| Compound | Symmetry | Case | Theory | Remark | Result | lab value |
|---|---|---|---|---|---|---|
| ordered Ge0.5Si0.5S2 | I-4 | -1% biaxial strain in the (001) plane | PBEsol | - | cell volume per atom 22.3 Å3/atom | - |
| NbTiSr2O6 | P4/mmm | +1.5% biaxial strain in the (001) plane | PET-OMat-S (machine-learned potential) | - | cell volume per atom 13.3 Å3/atom | - |
| Al5Mo | P6322 | - | r2SCAN | - | cell volume per atom 15.1 Å3/atom | volume = 15.43 Å³/atom (diffraction) |
| 2H-WSe2 | P63/mmc | +2% uniaxial strain along [1-100] | optB88-vdW | doubtful | conduction-band effective mass 0.50 mₑ | - |
| ordered Ge0.25Si0.75O2 | Pmmm | +1.5% shear strain between [001] and [100] | SevenNet-l3i5 (machine-learned potential) | without LO-TO splitting | maximum zone-center phonon frequency (no LO-TO splitting) 901 cm-1 | - |
| ordered Ta0.5Nb0.5P | P-6 | - | PET-OMAD-S (machine-learned potential) | - | cell volume per atom 17.6 Å3/atom | - |
| wurtz-stannite Cu2MgSiSe4 | - | -4.5% uniaxial strain along [100], other dimensions held | LDA | - | conduction-band effective mass 0.12 mₑ | - |
| ordered Sc0.8In0.2N | R-3m | +2% biaxial strain in the (0001) plane | PBEsol | - | calculated minimum vertical band gap 1.476 eV | - |
| Ag5NiSn2 | Pmm2 | at 9 GPa | LDA | - | cell length a 4.514 angstrom; cell length b 5.565 angstrom; lattice parameter c 4.980 angstrom; D_calc 11.09 g/cm³; average nearest-neighbour interatomic distance 2.720 angstrom; d_min(Sn–first shell) 2.660 angstrom | - |
| Zr2CSn MAX phase | - | - | PBE | - | lowest zone-center optical phonon frequency (negative if imaginary) 65.54 cm-1 | - |
| GaHg2 | P-62m | - | PBE | doubtful: it includes the strain energy of another functional's geometry | E_form 0.08 eV/atom | - |
| Ni2Fe | Cmmm | - | PBE | - | E_form -0.08 eV/atom | - |
| Ni7Fe | Cmmm | -2.4% uniaxial strain along [001] | PBEsol | - | mean density of states in a window of roughly ±0.2 eV centred on E_F 1.245 states/eV per atom; spin polarisation in the vicinity of the Fermi level -73.00 %; max. atomic spin moment m_s 2.730 μ_B; E_strain 6.207 meV/atom; applied uniaxial stress (σ > 0 for tension) -8.102 GPa | - |
| Ta2Hf4CN5 | P-3m1 | - | PBEsol | - | cell volume per atom 11.1 Å3/atom | - |
| zinc-blende CdS | F-43m | at 2 GPa | PBE | without LO-TO splitting | maximum zone-center phonon frequency (no LO-TO splitting) 232 cm-1 | CdS (F-43m): highest zone-centre phonon = 246 cm⁻¹ (film, 4.1 nm, 100 K, in situ resonant Raman) |
| ordered Ga0.75Al0.25N | P3m1 | at 20 GPa | PBE | - | cell volume per atom 10.8 Å3/atom | - |